DFT results

Co₄Al₃Fe [P4/mmm], (100)-plane biaxial strain: +3%, cell clamped out of plane
functional: PBE
net magnetic moment: 0.67 μB per atom

Nb₂MoVO₈ [Cmm2]
functional: r²SCAN
remark: not the ground state
net magnetic moment: 0.25 μB per atom

CsMn2P2 [I4/mmm]
functional: WC
remark: doubtful: the run may have ended in a false, metastable or unconverged electronic or spin state
net magnetic moment: 0.71 μB per atom

Cs₆V₂O₇ [P2₁/c]
functional: r²SCAN
net magnetic moment: 0.00 μB per atom

chromium ditelluride [Pa-3]
functional: rev-vdW-DF2
net magnetic moment: 0.80 μB per atom
experimental value: CrTe2 (P-3m1): saturation moment per atom = 0.7 μB (magnetisation)

Li₂Fe₂PAs [P4mm], opposite spins on successive (100) layers
functional: PBE
net magnetic moment: 0.00 μB per atom

NiMo [P4/mmm], on the lattice of NiCu
functional: PBEsol
net magnetic moment: 0.00 μB per atom

manganese telluride [P6₃/mmc], at a pressure of 4 GPa
functional: HSEsol
net magnetic moment: 1.81 μB per atom

CuFeHf₂O₆ [R3]
functional: LDA+U
net magnetic moment: 0.50 μB per atom

Pb2SnV6O18 [R3m]
functional: PBE+U
net magnetic moment: 0.00 μB per atom

Sn₂NiB₂O₆ [P2₁/c]
functional: PBE+U
net magnetic moment: 0.18 μB per atom

cobalt(II) oxide [I-4m2], +1.2% shear, axes [110] and [001]
functional: LDA+U
net magnetic moment: 0.00 μB per atom